Computed values

Na2PdC2 [P-3m1] / HSE06 / calculated Eg: 1.54 eV [observed: smallest direct gap = 2.09 eV (powder, diffuse reflectance)]
Y3GeN2 [P63/mmc] / HSE06 / calculated Eg: 0.00 eV
UCo2Ga [P63/mmc] / r2SCAN / calculated Eg: 0.00 eV
BaPd2S4 [P21/m] / r2SCANh / calculated Eg: 1.68 eV
Y6Ga2N [Fm-3m] / r2SCAN / calculated Eg: 0.00 eV
CsTlSiS3 [C2/m] / G0W0 with spin-orbit coupling / calculated Eg: 4.28 eV
NaGe2N3 [Cmc21] / HSE06 / calculated Eg: 4.04 eV
Sb3SiSe6 [R3] / r2SCAN / calculated Eg: 0.63 eV